Calculated properties

- scheelite-type yttrium vanadate [I41/a]: r2SCAN (remark: without LO-TO splitting) ω_max(Γ) 848 1/cm; vs expt.: highest zone-centre phonon 829.4 cm⁻¹ (Raman scattering)
- KCN (potassium cyanide) [Pmmn]: PBEsol (remark: without LO-TO splitting) ω_max(Γ) 2098 1/cm
- Sc2SbSe [P4/mmm]: PBEsol (remark: without LO-TO splitting) ω_max(Γ) 268 1/cm
- InTlThF6 [P-6], -1.5% biaxial strain in the (0001) plane: PBEsol (remark: without LO-TO splitting) ω_max(Γ) 444 1/cm
- HSbS2 [C2/m]: BEEF-vdW (remark: without LO-TO splitting) ω_max(Γ) 2596 1/cm
- InNb2 [I4/mmm]: HSE06 (remark: without LO-TO splitting) ω_max(Γ) 210 1/cm
- HfZrIn [P4/nmm], -1.2% biaxial strain in the (110) plane: PBEsol (remark: without LO-TO splitting) ω_max(Γ) 198 1/cm
- GaGeBi [R-3m]: PBEsol (remark: without LO-TO splitting) ω_max(Γ) 236 1/cm